Calculated properties

Calculations on C3GeSi2 in P63mc with PBE (remark: without LO-TO splitting) yield a highest-frequency Γ mode without LO–TO splitting of 903 1/cm. Calculations on F2HLi in R-3m with PBE (remark: without LO-TO splitting) yield a highest-frequency Γ mode without LO–TO splitting of 1544 1/cm. Calculations on Heusler GeMnNi2 in Fm-3m with PBE (remark: without LO-TO splitting) yield a highest-frequency Γ mode without LO–TO splitting of 236 1/cm. Calculations on PbAsO3 in Fm-3m with MACE-MPA-0 (machine-learned potential) (remark: without LO-TO splitting) yield a highest-frequency Γ mode without LO–TO splitting of 504 1/cm. With MACE-MPA-0+D3(BJ) (machine-learned potential), we obtain for BaHf2O6Sr in R3m (remark: doubtful; without LO-TO splitting) a highest-frequency Γ mode without LO–TO splitting of 815 1/cm. Calculations on SiGe in P-6m2 (+2.4% biaxial strain in the (10-10) plane, other dimensions held) with LDA (remark: without LO-TO splitting) yield a highest-frequency Γ mode without LO–TO splitting of 472 1/cm. As measured, Si0.5Ge0.5 (diamond-type random alloy, Fd-3m) has a highest zone-centre phonon of 490 cm⁻¹ (film, 300 K, Raman scattering). With PBE, we obtain for rutile-type O2Si (+1.2% shear strain between [001] and [100]) (remark: without LO-TO splitting) a highest-frequency Γ mode without LO–TO splitting of 905 1/cm. Experiment gives unstrained O2Si (P42/mnm) a highest zone-centre phonon of 966.2 cm⁻¹ (Raman). Calculations on CdZnSeTe in R3m (+1.2% biaxial strain in the (10-10) plane) with PBE (remark: without LO-TO splitting) yield a highest-frequency Γ mode without LO–TO splitting of 167 1/cm. Calculations on S3SeTe2Zn6 in P3m1 with Stillinger-Weber (force field) (remark: without LO-TO splitting) yield a highest-frequency Γ mode without LO–TO splitting of 442 1/cm. With CHGNet 0.3.0 (machine-learned potential), we obtain for AlGa2P3 in P3m1 (remark: without LO-TO splitting) a highest-frequency Γ mode without LO–TO splitting of 274 1/cm. With MACE-MPA-0 (machine-learned potential), we obtain for La2O6SnSr in R32 (remark: without LO-TO splitting) a highest-frequency Γ mode without LO–TO splitting of 603 1/cm. With optB88-vdW, we obtain for LiRh2As in Fm-3m (at 12 GPa) (remark: without LO-TO splitting) a highest-frequency Γ mode without LO–TO splitting of 455 1/cm.